DFT results

Calculations on SrLaAlTiO6 (P4mm, #99) with HSE06 yield an atomic volume of 11 Å3/atom.
Calculations on Sn2(BF4)F3 (C2/m, #12) (non-spin-polarized) with r2SCAN+rVV10 yield an atomic volume of 15 Å3/atom. Measurements on Sn2(BF4)F3 (P21/c) find a volume of 16.80 Å³/atom (diffraction).
With r²SCAN, we obtain for hexagonal Y2Co17 an atomic volume of 13 Å3/atom.
Calculations on Fe5Co6Al (Immm) with r²SCAN yield an atomic volume of 11 Å3/atom.
With r²SCAN, we obtain for Mg16Cu9Si2 (P312, #149) (non-spin-polarized) an atomic volume of 17 Å3/atom.
With r²SCAN, we obtain for MgBeHfO4 (Pnma, #62) an atomic volume of 11 Å3/atom.
With r²SCAN, we obtain for Na4Sn2Ge3O12 (R-3c, #167) an atomic volume of 13 Å3/atom.
With r²SCAN, we obtain for LiPtRhO4 (P4122, #91) an atomic volume of 11 Å3/atom.
Calculations on In3GaN4 (I-42m, #121) with r²SCAN yield an atomic volume of 14 Å3/atom.
With r2SCAN+rVV10, we obtain for Cs2GaReN4 (I-4, #82) an atomic volume of 19 Å3/atom.
Calculations on CaRuAl2 (Cmcm) with r2SCANh yield an atomic volume of 20 Å3/atom.
Calculations on Cs2Li3WAs3Se (Pc, #7) with r²SCAN yield an atomic volume of 28 Å3/atom.
Calculations on HfGe7Se16 (P-4, #81) with r2SCAN+rVV10 yield an atomic volume of 28 Å3/atom.
Calculations on Hf3Ni3As4 (I-43d, #220) with r2SCAN+rVV10 yield an atomic volume of 16 Å3/atom.
With r²SCAN, we obtain for Ag3As2O7 (P-421m, #113) an atomic volume of 16 Å3/atom.
With r²SCAN, we obtain for SnGeO3 (R-3, #148) an atomic volume of 15 Å3/atom.
With r2SCAN+rVV10, we obtain for Cs2KCa2F7 (I4/mmm, #139) an atomic volume of 19 Å3/atom.
Calculations on RbKSn2O3 (P213, #198) with r2SCAN+rVV10 yield an atomic volume of 21 Å3/atom.
Calculations on Ca3SbN (Pm-3m, #221) with r2SCAN+rVV10 yield an atomic volume of 23 Å3/atom. Experiment gives Ca3SbN (Pm-3m) a volume of 22.87 Å³/atom (diffraction).
Calculations on Pd4B (C2/c, #15) with r²SCAN yield an atomic volume of 14 Å3/atom.
Calculations on Pb2Zr11N10 (P-3m1, #164) with r²SCAN yield an atomic volume of 14 Å3/atom.
Calculations on Ti47NiGe48 (Pm, #6) with r²SCAN yield an atomic volume of 16 Å3/atom.
With r²SCAN, we obtain for K2TaNbO6 (Cm, #8) an atomic volume of 13 Å3/atom.
Calculations on KLiSiB3 (R-3m, #166) with r2SCAN+rVV10 yield an atomic volume of 16 Å3/atom.
Calculations on BeSe (R3m, #160) with r²SCAN yield an atomic volume of 17 Å3/atom.
With r²SCAN, we obtain for TiB3O6 (C2/m, #12) an atomic volume of 12 Å3/atom.
Calculations on Sn4SF6 (R3, #146) with optB86b-vdW yield an atomic volume of 19 Å3/atom.
Calculations on BaPb3O4 (P-62c, #190) with vdW-DF-cx yield an atomic volume of 20 Å3/atom.
Calculations on Nb3AsS3 (P63/m) with r2SCAN+rVV10 yield an atomic volume of 20 Å3/atom.
Calculations on RbK2Tl2In2I7 (R-3m, #166) with HSE06 yield an atomic volume of 46 Å3/atom.
Calculations on Be2GeSiN4 (Pmn21) with r²SCAN yield an atomic volume of 9 Å3/atom.
With HSE06, we obtain for TlMg5RhSn11O30 (Cm, #8) an atomic volume of 13 Å3/atom.